ilmenite-type sodium niobate by GGA-PBEsol (remark: doubtful) → hole effective mass (harmonic mean over directions) 2.579 m₀
MoN2Ta (space group Pmm2, #25) by MACE-MPA-0 (machine-learned potential) → lowest zone-center optical phonon frequency (negative if imaginary) 143.5 cm⁻¹
GePtRuSi (space group Pmn21, #31) by r²SCAN → E_form -0.6 eV atom⁻¹
BiNb6Sb (space group Pm-3, #200) by LDA (remark: doubtful) → density of states within about 0.2 eV of the Fermi energy 0.444 states/eV per atom
Cr2Pb2Te5 (space group P-3m1, #164) by LDA → density of states within about 0.2 eV of the Fermi energy 0.332 states/eV per atom, spin polarization near the Fermi level 62.93 %, maximum atom-resolved spin moment 3.126 Bohr magnetons
Al2PSb (space group R3m) by HSE06@PBE → computed smallest valence-to-conduction band gap at the same k-point 0.979 eV
corundum-type gallium(III) oxide, +0.5% biaxial strain in the (0001) plane by GGA-PBE → hole effective mass (harmonic mean over directions) 1.465 m₀, strain energy 0.576 meV per atom, ⟨σ_∥⟩ (tension positive) 2.107 GPa
CGeSi2 (space group P3m1, #156) by optB86b-vdW → density of states within about 0.4 eV of the Fermi energy 0.228 states/eV per atom
Ba2Sn3 (space group Immm, #71), +0.8% biaxial strain in the (010) plane by PET-OMat-S (machine-learned potential) → strain energy 0.937 meV per atom, ⟨σ_∥⟩ (tension positive) 0.497 GPa
In6AlAs5Sb2 (space group Cm), -0.5% uniaxial strain along [010] by PBE+D3 → computed electronic band gap 0.0 eV
Co7Ge6Lu4 (space group Im-3m, #229) by GGA-PBE → maximum atom-resolved spin moment 0.000 Bohr magnetons
Co3MoPt3Ti (space group P-4m2, #115) by MACE-MPA-0 (machine-learned potential) → G_VRH 115.5 GPa, E_Hill 298.8 GPa, C11 366.5 GPa, C12 193.1 GPa, C13 177.8 GPa, C33 345.9 GPa
B5InP6 (space group Cm, #8) by r²SCAN (remark: doubtful: it includes the strain energy of another functional's geometry) → E_form -0.2 eV atom⁻¹
CHfMoN (space group P3m1, #156) by GGA-PBEsol → E_form -0.7 eV atom⁻¹
W2GeSi3 (space group Amm2), -2% uniaxial strain along [100] by MACE-MPA-0 (machine-learned potential) → strain energy 9.287 meV per atom, axial stress under uniaxial loading (tensile positive) -10.79 GPa
CCo3Sc (space group Pm-3m, #221) by LAK (remark: doubtful) → density of states within about 0.2 eV of the Fermi energy 0.406 states/eV per atom
Ba2MoNiO6 (space group Fm-3m, #225), on the lattice of Sr2NiMoO6 by PBE+U → maximum atom-resolved spin moment 1.711 Bohr magnetons; vs measured: Ba2MoNiO6 (Fm-3m): ordered moment 2.04 μB (for Ni, by neutron diffraction, on a powder)
BAlN2 (space group P3m1) by PBE0 → computed electronic band gap 6.3 eV
Se4TaV (space group P-6m2, #187), -1.6% biaxial strain in the (0001) plane by GGA-PBEsol → computed electronic band gap 0.0 eV
S2SnZn (space group R3m, #160), +1.2% biaxial strain in the (0001) plane by LDA → mean atomic volume 23 Å^3/atom
LaLuO6Sc2 (space group R3, #146) by GGA-PBEsol (remark: without LO-TO splitting) → ω_max(Γ) 655 cm⁻¹
BeF4NaRb (space group P63, #173) by r²SCAN (remark: doubtful) → hole effective mass (harmonic mean over directions) 6.974 m₀
CdO2Zn (space group R3m, #160) by r²SCAN → computed smallest valence-to-conduction band gap at the same k-point 0.347 eV
Bi2La (space group Cmce, #64), +2% biaxial strain in the (010) plane, other dimensions held by PET-OMat-S (machine-learned potential) → strain energy 8.997 meV per atom, ⟨σ_∥⟩ (tension positive) 2.009 GPa